Calculated properties

formula  space group  case  method  remark  result  experiment
lithium niobite (NbLiO2)  -  -  HSE  -  theoretical largest energy gap near the Fermi level 2.577 eV; theoretical occupied-unoccupied gap 2.394 eV  -
WMo3S3Se5  Pm  Sb substituting for Se (site 4 of 5), 1 in 10  HSE06+D3(BJ)  -  theoretical largest energy gap near the Fermi level 1.018 eV; theoretical occupied-unoccupied gap 0.000 eV  -
Ag2GeTe3  Cc, No. 9  silicon-on-germanium substitution (SiGe), 1 of 6 replaced  PBE0  doubtful  theoretical largest energy gap near the Fermi level 1.139 eV; theoretical occupied-unoccupied gap 1.139 eV  undoped Ag2GeTe3 (phase not stated): band gap 0.25 eV (electrical)
kutnahorite (MnCaC2O6)  -  -  PBEsol+SOC  -  theoretical largest energy gap near the Fermi level 2.172 eV; theoretical occupied-unoccupied gap 2.172 eV  -
Cr3NaO8  C2/m, No. 12  phosphorus-on-oxygen substitution (PO) (site 3 of 3), 1 of 24 replaced  HISS  -  theoretical largest energy gap near the Fermi level 2.304 eV; theoretical occupied-unoccupied gap 2.304 eV; total magnetic moment per cell 10 Bohr magnetons; highest spin magnetic moment among all atomic sites 2.618 Bohr magnetons  -
hexagonal GaInO3  -  -  DFT-LDA  -  theoretical largest energy gap near the Fermi level 1.506 eV; theoretical occupied-unoccupied gap 1.506 eV  GaInO3 (β-Ga2O3 type, C2/m): band gap 3.3 eV (approximate)
Al2GaBP4  Amm2, No. 38  -  DFT-LDA  -  theoretical largest energy gap near the Fermi level 0.854 eV; theoretical occupied-unoccupied gap 0.854 eV  -
LiH3NI  P21  -  PBE0  -  theoretical largest energy gap near the Fermi level 5.934 eV; theoretical occupied-unoccupied gap 5.934 eV  -
Al3Ga3P4As2  Pm, No. 6  antimony-on-arsenic substitution (SbAs) (next to 1 Al and 3 Ga), 1 of 4 replaced  TASK  -  theoretical largest energy gap near the Fermi level 1.964 eV; theoretical occupied-unoccupied gap 1.964 eV  -
Ba2ZrTiN4  P4mm  O substituting for N (next to 1 Zr), 1 in 16  GGA-PBEsol  doubtful  theoretical largest energy gap near the Fermi level 0.723 eV  -
lithium niobate-type TiMgO3  -  -  PBEsol+SOC  -  theoretical largest energy gap near the Fermi level 3.449 eV; theoretical occupied-unoccupied gap 3.449 eV  TiMgO3 (R-3): band gap 3.7 eV (298 K)
KF  Pm-3m  Br substituting for F, 1 in 16  GW (G0W0@HSE06)  -  theoretical largest energy gap near the Fermi level 9.752 eV; theoretical occupied-unoccupied gap 9.752 eV  undoped KF (Fm-3m): optical gap 9.8 eV (lowest absorption peak)